First-principles data

With r2SCAN meta-GGA, we obtain for ZnMg3S4 (No. 215) an atomic volume of 25.1 Å^3/atom.
Calculations on CrPt4Ni3 (No. 139) (-3.6% uniaxial strain along [001]) with DFT-LDA (remark: doubtful) yield an atomic volume of 12.5 Å^3/atom.
With HSE06+D3, we obtain for C18H10I2N2 (No. 14) an atomic volume of 11.8 Å^3/atom.
Calculations on Bi5As4Te (No. 71) (at 3 GPa) with r2SCAN meta-GGA yield an atomic volume of 27.1 Å^3/atom.
With HSE06 hybrid DFT, we obtain for MgPb3Se2Te2 (No. 160) (-1% biaxial strain in the (10-10) plane) an atomic volume of 29.3 Å^3/atom.
With PET-MAD-S 1.6+D3(BJ) (machine-learned potential), we obtain for rhombohedral Sb2Te3 (R-3m) an atomic volume of 32.9 Å^3/atom. Measurements on it find a volume of 31.24 Å³/atom (diffraction).
With HSE06 hybrid DFT, we obtain for UCuC2 (No. 129) (remark: doubtful) an atomic volume of 11.8 Å^3/atom.
Calculations on BiInS3 (No. 36) with PET-OMAD-S+D3(BJ) (machine-learned potential) yield an atomic volume of 25.1 Å^3/atom.